Computed values

We ran PBEsol on Ga₂BAs₃ (space group P3m1, No. 156) (remark: doubtful: the gap is so narrow that the bands may be crossed or inverted) and found that its computed band-gap energy is 0.08 eV.

We ran HSE06 on HgSiO₃ (space group C2/m, No. 12) and found that its computed band-gap energy is 1.74 eV.

We ran B3LYP on SnGeSeTe (space group R3m, No. 160) (-1.5% (0001) biaxial strain) (remark: doubtful: the step to a band edge, which was taken from another method's bands, may not hold here) and found that its computed band-gap energy is 0.75 eV.

When TiAl2 (space group Cmmm) (-1.5% biaxial strain in the (001) plane) is calculated with PBE, the computed band-gap energy is 0.00 eV.

When Y₂CdP₂Br₂ (space group R3m, No. 160) is calculated with HSE06, the computed band-gap energy is 1.19 eV.

We ran PBEsol on HfTa₃N₄ (space group P6̄m2, No. 187) (cell parameters taken from HfZr₃N₄) and found that its computed band-gap energy is 0.00 eV.

When AgO4I (space group I-42m) (+1.6% biaxial strain in the (001) plane) is calculated with PBE+D3 (remark: doubtful: the gap is so narrow that the bands may be crossed or inverted), the computed band-gap energy is 0.07 eV. Experimentally, unstrained AgO4I (I41/a) has a band gap of 1.69 eV (direct).

When K₅PH₂ (space group P4/mmm, No. 123) is calculated with r2SCAN+D3(BJ), the computed band-gap energy is 0.72 eV.

We ran GW (G0W0 from PBE) on Al2S3 (space group R3) and found that its computed band-gap energy is 3.36 eV. Experiment gives Al2S3 (α, P61) a band gap of 4.1 eV (300 K).

When In2GaAl3N6 (space group Cm) is calculated with HSE06@PBE, the computed band-gap energy is 2.61 eV.

We ran PBEsol on TiNbRu₄IrAl₃ (space group Amm2, No. 38) ((100)-plane biaxial strain: -2.25%, cell clamped out of plane) and found that its computed band-gap energy is 0.00 eV.

When LiZnP (lithium zinc phosphide) (space group F4̄3m, No. 216) is calculated with B3PW91, the computed band-gap energy is 2.44 eV. Experimentally, LiZnP (F-43m) has a band gap of 2.04 eV (half-Heusler).

We ran HSE06@PBE on SiGe (space group Cm, No. 8) (+3% shear deformation between [010] and [001]) and found that its computed band-gap energy is 0.88 eV. Experimentally, Si0.5Ge0.5 (alloy, amorphous) has an optical gap of 1.43 eV (film, hydrogenated a-Si,Ge:H, about 50 at.% Ge, magnetron sputtered, Tauc plot).

When InAl₅N₆ (space group P3m1, No. 156) (at 15 gigapascals) is calculated with LDA, the computed band-gap energy is 1.58 eV.

When TaWS₂Se₂ (space group P3m1, No. 156) (+0.75% (0001) biaxial strain) is calculated with r2SCAN, the computed band-gap energy is 0.00 eV.

We ran WC on rutile-type silica (at 4 gigapascals) and found that its computed band-gap energy is 5.34 eV. Experiment gives SiO2 (P42/mnm) at ambient pressure an optical gap of 8.75 eV (single crystal, 290 K, optical absorption threshold).